DFT results

compound & space group & system & functional & remark & result & observed \\
\hline
ZnSnO3 & C2/m & (001) surface, 18.0 Å film & PBE & - & E$_{vac}$ − E$_{VBM}$ 7.58 eV & - \\
Sn3SiSSe7 & P1 & - & r²SCAN & - & density 4.376 g/cm3; mean nearest-neighbour distance 2.402 Å; cell parameter a 6.068 Å; b lattice parameter 6.570 Å; unit-cell parameter c 10.83 Å; mean bond length at the Sn site for 4-fold coordination 2.529 Å & - \\
Cr2O5 & Pmmn & sheet, 1 layer & rev-vdW-DF2 & doubtful & cleavage energy 0.28 J/m2 & - \\
Ti$_2$CN & P4/mmm, No. 123 & - & PBE & - & V/N 9.9 Å^3/atom & - \\
rutile MoO2 & P42/mnm & (001) surface, 8.0 Å film & revPBE & - & E$_{vac}$ − E$_F$ 3.90 eV & MoO2 (monoclinic distorted rutile, P21/c): work function = 5.15 eV (VLEED) \\
NbSn$_2$S$_4$Se$_2$ & P3m1, No. 156 & neutral S$_\text{Se}$ center (next to 3 Nb), 36-atom cell, μ$_i$ = μ$_i$(pure element) & optB86b-vdW & doubtful: it includes the strain energy of another functional's geometry & defect formation energy -0.43 eV & - \\
HfZrS$_4$ & C2/m, No. 12 & - & PBEsol & - & theoretical bandgap 0.65 eV & - \\
Al5InSb6 & P31m & (10-10) surface, 19.6 Å film & LDA & - & electron affinity χ 4.15 eV & - \\
InGa$_3$Se$_2$S$_2$ & P3m1, No. 156 & neutral S$_\text{In}$ center, 32-atom cell, μ$_i$ = μ$_i$(pure element) & vdW-DF2 & doubtful: it includes the strain energy of another functional's geometry & defect formation energy 1.85 eV & - \\
rock-salt YN & - & - & HSE06@PBE & - & theoretical minimum vertical band gap 1.735 eV & smallest direct gap = 1.45 eV (powder, optical absorption edge) \\
AgIn & C2/m, No. 12 & (100) surface plane, slab thickness = 14.3 Å & PBEsol & - & DOS within ~0.2 eV of E$_F$ 0.308 states/eV per atom & - \\
CoPtGeSi & Pmc2$_1$, No. 26 & (010) surface plane, slab thickness = 18.1 Å & optB88-vdW & - & E$_{vac}$ − E$_F$ 4.61 eV & - \\
Mg$_2$CdZnO$_4$ & Amm2, No. 38 & - & MACE-MPA-0 (machine-learned potential) & - & V/N 14.0 Å^3/atom & - \\
MgO & - & (110) surface plane, slab thickness = 16.5 Å & HSE03 & - & E$_{vac}$ − E$_{VBM}$ 5.60 eV & MgO (Fm-3m): ionisation energy = 6.7 eV (MIES) \\
Li$_2$AlInSe$_4$ & I$\bar{4}$, No. 82 & - & HSE06 & - & theoretical bandgap 3.23 eV & - \\
SbBr$_3$ & R$\bar{3}$, No. 148 & atomically thin sheet, 2-layer-thick film & PBE+D3(BJ) & - & E$_{vac}$ − E$_{VBM}$ 6.63 eV & - \\